DFT results

HSE06+BSE predicts that ZrGeO4 (zirconium orthogermanate) (space group No. 88) (+1.5% isotropic strain within the (001) plane) has a BSE refractive index at 589 nm of 2.207.
r2SCAN gives Sr5MgSeS5 (space group No. 8) a one-third of the trace of the high-frequency dielectric tensor of 4.512 and a long-wavelength refractive index n∞ averaged over polarisation directions of 2.124.
GFN1-xTB (tight binding) predicts that FeSi-type cobalt monosilicide (+1.2% [110] uniaxial strain) (remark: without LO-TO splitting) has a top zone-centre optical mode of 412 cm⁻¹. Measurements on unstrained CoSi (P213) find a highest zone-centre phonon of 420 cm⁻¹ (single crystal, infrared reflectivity).
HSE06 predicts that BiGaF6 (space group R-3) (+1% biaxial strain in the (11-20) plane) has a computed electronic band gap of 6.13 eV.